Calculated properties

Calculations on cubic La2RuPd(110) surface (Fm-3m) (10.1-Å-thick slab) with DFT-r2SCAN yield a DOS near EF (about ±0.2 eV) of 0.595 states/eV per atom. Calculations on tetragonal MgCu2GeO4 (I-4) with SevenNet-0 (machine-learned potential) yield a heat of formation of -1.36 eV atom⁻¹. Calculations on arsenic incorporated on the indium sublattice in delafossite copper indium oxide (R-3m) (1/7 substitution) with r2SCAN50 yield a calculated largest spacing between adjacent energy levels near the Fermi level of 5.164 eV and a calculated gap between the highest occupied and lowest unoccupied levels of 5.164 eV. With DFT-HSE06, we obtain for hexagonal V2RhC(11-20) surface (P6_3/mmc) (5.7-Å-thick slab) a calculated VBM–CBM gap of 0.00 eV. Calculations on rhombohedral Ru2PtNiAl4(11-20) surface (R-3m) (6.3-Å-thick slab) with r2SCAN+rVV10 yield a DOS near EF (about ±0.2 eV) of 0.518 states/eV per atom. Calculations on BaPtSn3 (I4mm) with DFT-PBEsol yield a DOS near EF (about ±0.4 eV) of 0.337 states/eV per atom. Calculations on tantalum incorporated on the magnesium sublattice in pyrite-type magnesium dioxide (1/8 substitution) with DFT-PBEsol (remark: doubtful: the cell isn't fully relaxed) yield a substitutional energy of -0.92 eV. Calculations on orthorhombic HgZnTe2 (Pna2_1) with DFT-HSE06 yield a lattice parameter a of 7.748 Å, a lattice parameter b of 8.967 Å, a c of 7.365 Å, a mass density of 6.765 g/cm3, a mean NN distance of 2.705 Å and a shortest interatomic distance d_min of 2.660 Å. With DFT-r2SCAN, we obtain for a neutral Hf vacancy (site 3 of 3) in Hf5Ru6Sn (Immm) (24-atom cell) an average outward movement of the atoms coordinating the defect site of 0.065 Å and a greatest distance moved by any host atom of 0.108 Å. With SevenNet-0 (machine-learned potential), we obtain for orthorhombic La2Cu8AlIn (Immm) a cell volume per atom of 17.1 Å^3/atom. Calculations on B19 VPt with DFT-PBEsol yield a calculated VBM–CBM gap of 0.00 eV. Calculations on a neutral iridium-site vacancy in cubic IrCu7 (Fm-3m) (calculated in a cell of 32 atoms) with DFT-r2SCAN yield an average outward movement of the atoms coordinating the defect site of -0.045 Å and a greatest distance moved by any host atom of 0.045 Å. With DFT-r2SCAN, we obtain for cobalt incorporated on the copper sublattice in rhombohedral Sc4Rh2AuCu (R-3m) (1/4 substitution) a DOS near EF (about ±0.4 eV) of 0.579 states/eV per atom. With DFT-HSE06, we obtain for orthorhombic ScFe2SiC (Cmcm) a cell volume per atom of 11.7 Å^3/atom. With HISS, we obtain for Pb substituting for Ag in a sheet of Ag2HfCl6 (1 in 8) (remark: doubtful) a calculated largest spacing between adjacent energy levels near the Fermi level of 4.485 eV and a net spin magnetic moment per cell of 1 Bohr magnetons. With HISS, we obtain for monoclinic Ta9AsTe17 (Cm) a DOS near EF (about ±0.4 eV) of 0.286 states/eV per atom. Calculations on MnCoGe (Cmcm) with PBEsol+DMFT yield a calculated VBM–CBM gap of 0.00 eV. With DFT (LDA), we obtain for zirconium incorporated on the hafnium sublattice in tetragonal HfTaV2Ge2 (P4mm) (1/4 substitution) (remark: doubtful: it includes the strain energy of another functional's geometry) a substitutional energy of -0.11 eV. Calculations on monoclinic In3AsSb2(010) surface (C2/m) (8.9-Å-thick slab) with DFT-r2SCAN yield a mean NN distance of 2.824 Å, a vertical distance between the film's topmost and bottommost nuclei of 6.291 Å and a shortest interatomic distance d_min of 2.413 Å. With r2SCAN+rVV10, we obtain for a 2D form of rhombohedral PbAt2 (R-3m) (number of layers: 1) a cleavage energy Ecl of 0.21 J/m2. Calculations on monoclinic Fe2Pd4Ni5 (C2/m) with DFT-PBEsol yield a magnetization M of 0.93 μB/atom. Calculations on monoclinic In2MnZr2Se6(110) surface (C2/m) (10.9-Å-thick slab) with DFT-HSE06 yield a calculated VBM–CBM gap of 1.17 eV. Calculations on monoclinic Co2SnGe(001) surface (P2_1/c) (5.4-Å-thick slab) with HISS yield a calculated VBM–CBM gap of 0.00 eV. Calculations on monoclinic Cu2SiS3 (Cc) with r2SCAN50 yield a calculated largest spacing between adjacent energy levels near the Fermi level of 5.557 eV and a calculated gap between the highest occupied and lowest unoccupied levels of 5.557 eV. As measured, it has a band gap of 2.56 eV (powder).